Simulation summary

LDA predicts that ordered Mg0.5Zn0.5O [P-6m2, No. 187] (at a pressure of 4 GPa) has an atomic volume of 11 Å³ per atom.
SevenNet-l3i5 (machine-learned potential) predicts that ZrTaIr2 [Pm, No. 6] has an atomic volume of 17 Å³ per atom.
GAM gives BaSr5SSe3Te2 [Cm, No. 8] an atomic volume of 35 Å³ per atom.
vdW-DF3-opt2 gives Ge7C [Cm] an atomic volume of 20 Å³ per atom.
vdW-DF2 predicts that AgCuSb [P4/nmm, No. 129] has an atomic volume of 22 Å³ per atom.
MACE-MPA-0 (machine-learned potential) predicts that Ru2PtNi [Cmmm] (+1.6% biaxial strain in the (100) plane) has an atomic volume of 14 Å³ per atom.
r²SCAN predicts that CsKHfF6 [P312, No. 149] has an atomic volume of 23 Å³ per atom.
Measurements on BI3 (P63/m) at ambient pressure find a volume of 38.48 Å³/atom (diffraction). HSE06+D3 predicts that boron triiodide (BI3) [P63/m, No. 176] (at a pressure of 6 GPa) has an atomic volume of 29 Å³ per atom.